formula; space group; functional; volume [Å³ per atom]; experimental value
TiPdPt2Si3Ge; Pm; PET-OMAD-S (machine-learned potential); 15.3; -
galena (PbS); Fm-3m; DFT (PBE); 27.1; volume = 25.86 Å³/atom (120 K, diffraction)
Ru2Co2Pt3Ge2Si2; P3m1, No. 156; DFT (PBEsol); 14.4; -
Al6GaBAs8; P3m1, No. 156; DFT (PBEsol); 21.7; -
Nb3Mo4; C2/m, No. 12; MACE-MPA-0 (machine-learned potential); 16.6; -
Hf2ZrTiO8; I-4; PET-OMat-S (machine-learned potential); 11.1; -
IrSnO4; Cmmm, No. 65; SevenNet-l3i5 (machine-learned potential); 11.9; -
rhombohedral diantimony triselenide; -; DFT-LDA; 25.6; Sb2Se3 (Pnma): volume = 26.92 Å³/atom (diffraction)